DFT results

| compound | symmetry | case | functional | remark | result | expt. |
|---|---|---|---|---|---|---|
| SrPtGe | P63/mmc | - | GGA-PBE | - | ΔEf -0.83 eV atom⁻¹ | - |
| Li11Co2N7 | P1 | - | r²SCAN | - | mean atomic volume 9.2 Å³ per atom | - |
| Tl4(OCN)Cl3 | R3m | - | HSE | - | calculated band-gap energy 3.24 eV | - |
| Sr3NiRu2O9 | C2/c | - | r²SCAN | - | max. AM spin splitting 0.17 eV; avg. altermagnetic splitting ΔE_avg 0.023 eV; energy of the lowest non-altermagnetic order relative to the lowest altermagnetic order 29.5 meV per magnetic atom | - |
| RbCaPt4 | Cmmm | - | r²SCAN | - | mean atomic volume 21.8 Å³ per atom | - |
| PdCrF6 | P-1 | element: Cr | r2SCAN+U+V (U and V by linear response) | - | r2SCAN+U+V max. site moment 2.38 Bohr magnetons | - |
| Cs2AgAuCl6 | P4/mmm | - | r2SCAN+rVV10 | - | calculated density 4.67 g cm⁻³; energy above the convex hull of competing phases 18 meV/atom; cohesive energy per atom 3.01 eV atom⁻¹; DOS at EF 0.13 per eV per atom | - |
| EuZnH4 | P21/m | - | r²SCAN | - | net magnetic moment μ 1.17 μB/atom | - |
| Na4SrSI4 | Pmmn | compare: mixture | LDA | - | volume V calculated within the local density approximation (LDA) 29.47 Å³ per atom; formation energy in the local density approximation -1.437 eV atom⁻¹ | - |
| CrRhAs | P-62m | - | GGA-PBE | - | max. atomic moment 2.99 Bohr magnetons; spontaneous magnetization 0.00 T; abs((N_↑ − N_↓)/(N_↑ + N_↓)) at EF 0.0 %; lowest energy among non-FM spin configurations, referenced to FM -66 meV per magnetic atom | ordered moment 2.21 μB (for Cr, 3.5 K, neutron powder diffraction) |
| CoMnS2 | R-3m | - | r²SCAN | - | ΔEf -0.69 eV atom⁻¹ | - |
| HgMnZrF6 | F-43m | - | r2SCAN+U | - | max. atomic moment 4.36 Bohr magnetons; spontaneous magnetization 0.00 T; lowest energy among non-FM spin configurations, referenced to FM -1 meV per magnetic atom | - |
| LiSc3Ni2Sb3 | Imm2 | - | r²SCAN | - | mean atomic volume 19.3 Å³ per atom | - |
| Sr2Mn4GeP3 | P3m1 | - | r²SCAN | - | max. atomic moment 3.95 Bohr magnetons; spontaneous magnetization 0.04 T; abs((N_↑ − N_↓)/(N_↑ + N_↓)) at EF 22 %; lowest energy among non-FM spin configurations, referenced to FM -275 meV per magnetic atom | - |
| ScCrS3 | R3c | - | r²SCAN | - | calculated density 3.36 g cm⁻³; energy above the convex hull of competing phases 74 meV/atom; cohesive energy per atom 4.82 eV atom⁻¹ | - |
| Cr(SO4)F | C2/c | - | r2SCAN+U | - | max. atomic moment 2.39 Bohr magnetons; spontaneous magnetization 0.00 T; lowest energy among non-FM spin configurations, referenced to FM -3 meV per magnetic atom | - |
| Y2GeCl2 | R-3m | (0001) surface | r2SCAN+rVV10 | - | E_vac − E_VBM 4.42 eV | - |
| Mg3TeS2 | P61 | - | r²SCAN | - | net magnetic moment μ 0.00 μB/atom | - |
| Ta5Ge4 | I4/m | - | r²SCAN | - | calculated density 11.79 g cm⁻³; cohesive energy per atom 6.25 eV atom⁻¹; DOS at EF 0.633 per eV per atom | - |
| Sc3NiC4 | Immm | - | r²SCAN | - | bulk elastic modulus 186 GPa | - |
| Rb2AlS2I | Ama2 | - | DD-r2SCANH with spin-orbit coupling | - | calculated band-gap energy 5.86 eV | - |
| In2PS | Amm2 | - | r²SCAN | - | calculated band-gap energy 1.37 eV | - |
| ScTi4S4 | Cm | - | a learned potential, which relaxed it where DFT didn't | - | MLFF-relaxed volume 17.13 Å³ per atom; formation energy ΔEf predicted by a machine-learned interatomic potential (MLIP) for its own relaxed structure -1.409 eV atom⁻¹; energy above hull after MLIP-only relaxation 162 meV/atom | - |
| Ba2CrF6 | Cmce | - | r2SCAN+U | the magnetic order is undecided | max. atomic moment 3.06 Bohr magnetons; spontaneous magnetization 0.33 T; lowest energy among non-FM spin configurations, referenced to FM 0.0 meV per magnetic atom | - |